| formula | space group | experimental value | theory | energy of formation [eV/atom] |
|---|---|---|---|---|
| PtTi2O6 | C2/c | - | r2SCAN | -2.31 |
| Cs2O8Cl2 | Cmmm, no. 65 | CsClO4 (Pnma): formation enthalpy = -443 kJ/mol, or -0.765 eV per atom (at 298 K) | r2SCAN | -0.43 |
| VMg3O4 | Pm-3m, no. 221 | - | r2SCAN | -2.77 |
| ScBN2 | I-42d | - | r2SCAN | -1.28 |
| VTiScN3 | P3m1, no. 156 | - | r2SCAN | -1.80 |
| HfPd2O6 | Pmn21, no. 31 | - | r2SCAN | -1.54 |
| Nb2AlScTe6 | P21/c, no. 14 | - | r²SCAN+rVV10 | -0.72 |
| W2TiO7 | P1, no. 1 | - | r²SCAN+U+rVV10 | -2.42 |
| Al9Mn3Y2Ca4 | P-3m1, no. 164 | - | r2SCAN | -0.34 |
| IrSc2SrO6 | P21/c, no. 14 | - | r2SCAN | -2.79 |
| ZnCu4O3 | P2/m, no. 10 | - | r2SCAN | -0.73 |
| AmPuTh8La5 | P3m1, no. 156 | - | r²SCAN+rVV10 | 0.02 |